shandite-type In2Ni3Se2, ε_biax = -2.25% in the (11-20) plane by PET-OMAD-S (machine-learned potential) -> min. optical phonon freq. at Γ (imag. as negative) 80.18 cm^-1
cubic perovskite cesium germanium bromide by HSE06 -> max. Γ phonon freq. (computed cell) 158.5 cm^-1
tetragonal Al4Rh3Ru [P4/mmm] by MACE-MPA-0 (machine-learned potential) -> atomic volume 14 A^3/atom
tetragonal RuNiSrGe2 [I-4m2] by r2SCAN -> min. optical phonon freq. at Γ (imag. as negative) 128.5 cm^-1
tetragonal Y2SiS [P4/mmm], in the unit cell of Y2SiSe by r2SCAN -> N(E) within ~0.2 eV of EF 0.174 states/eV per atom, average electron speed at the Fermi level 5.658 10⁵ m/s
rhombohedral Al3B2As5 [R3m] by PBEsol (remark: without LO-TO splitting) -> highest Γ-point phonon frequency 632 cm^-1
Be4SeTe3 [P-4m2] by GFN1-xTB (tight binding) -> incompressibility 86 GPa
beta-strontium cyanamide [R-3m], under 8 GPa pressure by TPSS -> atomic volume 16 A^3/atom; vs measured: SrCN2 (R-3m) at ambient pressure: volume 17.12 Å³/atom (293 K, diffraction)
MoPt3 [Pm-3m] by LAK -> N(E) within ~0.2 eV of EF 0.737 states/eV per atom, average electron speed at the Fermi level 3.995 10⁵ m/s, spin polarisation in the vicinity of the Fermi level 62.26 %, largest on-site spin moment 1.917 Bohr magnetons
tetragonal ZnPtGe4N4 [P4_2/mcm] by r2SCAN+rVV10 (remark: doubtful: it relaxed to a cell whose proportions differ from the given one's by over 8%) -> calculated minimum direct band gap 1.703 eV
orthorhombic Cu2SrO3 [Cmmm] by r2SCAN -> atomic volume 13 A^3/atom
cubic SnCo2Mn [Fm-3m], ε_biax = +1.5% in the (001) plane by HSE06 -> net magnetization 1.9 Bohr magnetons per atom; vs measured: unstrained SnCo2Mn (Fm-3m): saturation moment per atom 1.24 μB (low temperature compared to Tc, SQUID magnetometry)